Ca<sub>2</sub>LaN<sub>2</sub> (R-3m, #166), (11-20) face, 5.5-Å-thick slab; HSE; electronic density of states near the Fermi level (within about 0.2 eV) 0.279 states/eV per atom
HgTlCl (P4/nmm, #129), (100) face, 4.4-Å-thick slab; HSE (remark: doubtful: it includes the strain energy of another functional's geometry); surface energy 0.09 J/m^2
ZrGe2Si3N8 (Imm2), neutral Zr-on-Ge antisite, 28-atom cell; HSE; calculated width of the largest electronic gap close to E<sub>F</sub> 3.150 eV; calculated gap between the highest occupied and lowest unoccupied levels 3.150 eV
AsPN<sub>2</sub>F<sub>4</sub> (Cm, #8); PBEsol+D3(BJ); heat of formation -1.31 eV atom⁻¹
Ti<sub>3</sub>CuGa<sub>3</sub> (C2/m, #12), (001) face, 13.4-Å-thick slab; r²SCAN; mean nearest-neighbour distance 2.535 Å; slab thickness between the outermost nuclei 11.86 Å; minimum atomic pair distance r<sub>min</sub> 2.381 Å
Hf<sub>3</sub>TiSe<sub>8</sub> (P2/m, #10), sheet, 1-layer-thick film; r2SCAN+D3(BJ); cleavage energy E<sub>cl</sub> 0.35 J/m^2
Ba5Nb4O15 (P-3m1), Re substituting for Nb (6-fold site), 1 in 4; GGA-PBEsol; substitution energy E<sub>sub</sub> 4.69 eV
InCrS3 (Cmc21), sheet, 2 layers; r2SCAN+rVV10; ionisation energy 6.39 eV
Sc6NiGa5 (Cmmm), (010) surface, 20.8 Å film; HSE (remark: doubtful: it includes the strain energy of another functional's geometry); surface energy 1.17 J/m^2
RbLiSnCl<sub>6</sub> (P312, #149), (11-20) face, 6.5-Å-thick slab; HSE; calculated band gap E<sub>g</sub> 4.41 eV
Zr3NbN4 (R-3m); r2SCAN+SOC; electronic density of states near the Fermi level (within about 0.4 eV) 0.363 states/eV per atom
In<sub>2</sub>S<sub>2</sub>Se (R-3m, #166), sheet, layer count 2; rVV10 (remark: doubtful: the cells may differ in a second way, such as a distortion that only some of them made, so their differences needn't come from the stated change); orientationally averaged effective hole mass (harmonic average) 1.629 m_0
Cd<sub>6</sub>Se<sub>5</sub>Te (Pm, #6), arsenic incorporated on the selenium sublattice (As<sub>Se</sub>) (site 3 of 5), 1/10 substitution; r2SCAN+D4 (remark: doubtful); total spin moment m<sub>s</sub> of the cell 0.334 μB; maximum atom-resolved spin moment 0.093 μB
ScPdNiGa (F-43m, #216); GGA-PBEsol; heat of formation -0.71 eV atom⁻¹
YbPtGe (Pnma, #62), (010) face, 8.7-Å-thick slab; HISS (remark: doubtful: it includes the strain energy of another functional's geometry); surface energy 1.14 J/m^2
ZrTa5Ru8Ga2 (P2/m); HSE; electronic density of states near the Fermi level (within about 0.4 eV) 0.508 states/eV per atom
Sn<sub>4</sub>SO<sub>7</sub> (R3, #146); GGA-PBEsol; cell volume per atom 12.1 Å^3/atom
MgZrAg (P4/nmm, #129), (100) face, 11.5-Å-thick slab; HSE12 (remark: doubtful: it includes the strain energy of another functional's geometry); surface energy 1.45 J/m^2
FrPbF3 (R3c); DD-r2SCANH; calculated width of the largest electronic gap close to E<sub>F</sub> 5.975 eV; calculated gap between the highest occupied and lowest unoccupied levels 5.975 eV
wurtzite InP, mercury incorporated on the indium sublattice (Hg<sub>In</sub>), 1/24 substitution; HSE; calculated width of the largest electronic gap close to E<sub>F</sub> 1.308 eV; calculated gap between the highest occupied and lowest unoccupied levels 0.000 eV [observed: InP (P63mc): band gap 1.42 eV (nanostructure, 300 K, photoluminescence)]
ScPdSn (P-62c, #190), neutral tin vacancy defect (Vac<sub>Sn</sub>), simulation box of 36 atoms; HSE03; electronic density of states near the Fermi level (within about 0.4 eV) 0.410 states/eV per atom
CaGa4O7 (C2/c), Rh substituting for Ga (site 2 of 2), 1 in 8; HSE; calculated gap between the highest occupied and lowest unoccupied levels 2.463 eV
Ba3NiRu2Ir3Sb6 (F222); BEEF-vdW (remark: doubtful: it includes the strain energy of another functional's geometry); heat of formation -0.45 eV atom⁻¹
Ba<sub>2</sub>Nb<sub>2</sub>O<sub>7</sub> (P2<sub>1</sub>, #4), sodium incorporated on the barium sublattice (Na<sub>Ba</sub>) (12-fold site), 1/8 substitution; RS-DDH; calculated gap between the highest occupied and lowest unoccupied levels 0.000 eV; total spin moment m<sub>s</sub> of the cell 1 μB; maximum atom-resolved spin moment 0.103 μB
TaRuCu<sub>3</sub>Pt (R3m, #160); MACE-MPA-0 (machine-learned potential); G<sub>VRH</sub> 51.01 GPa; isotropic Young's modulus in the Voigt–Reuss–Hill (VRH) scheme 140.9 GPa; max. Γ phonon freq. (computed cell) 326.8 1/cm; isotropic Poisson ratio (VRH) 0.381; v<sub>L</sub> (polycrystal) 4.428 km/s; polycrystalline transverse sound velocity 1.941 km/s
Cd<sub>4</sub>S<sub>3</sub>Se (Pmn2<sub>1</sub>, #31); Stillinger-Weber (force field); cell volume per atom 25.5 Å^3/atom
K<sub>4</sub>H<sub>3</sub>F (Pm-3m, #221), neutral hydrogen vacancy defect (Vac<sub>H</sub>), 32-atom simulation cell, with respect to the elemental phases; SevenNet-l3i5 (machine-learned potential); energy of formation 0.25 eV
MoCo<sub>5</sub> (P-62m, #189); r2SCAN+rVV10 (remark: doubtful); electronic density of states near the Fermi level (within about 0.2 eV) 0.978 states/eV per atom; spin polarization ratio near the Fermi energy -37.44 %; maximum atom-resolved spin moment 1.584 μB
Na5MoNO4 (Cmcm), As substituting for N, 1 in 4; HSE; calculated width of the largest electronic gap close to E<sub>F</sub> 2.942 eV; calculated gap between the highest occupied and lowest unoccupied levels 2.942 eV
BeSiSb2 (I-42d), (110) surface, 8.2 Å film; SevenNet-l3i5+D3(BJ) (machine-learned potential); surface energy 0.86 J/m^2
MgCdSSe (Cm, #8), (010) face, 8.3-Å-thick slab; PET-OMAD-S (machine-learned potential); surface energy 0.40 J/m^2
KLaTi<sub>2</sub>O<sub>6</sub> (P4/mmm, #123); HSE; calculated width of the largest electronic gap close to E<sub>F</sub> 3.318 eV; calculated gap between the highest occupied and lowest unoccupied levels 3.318 eV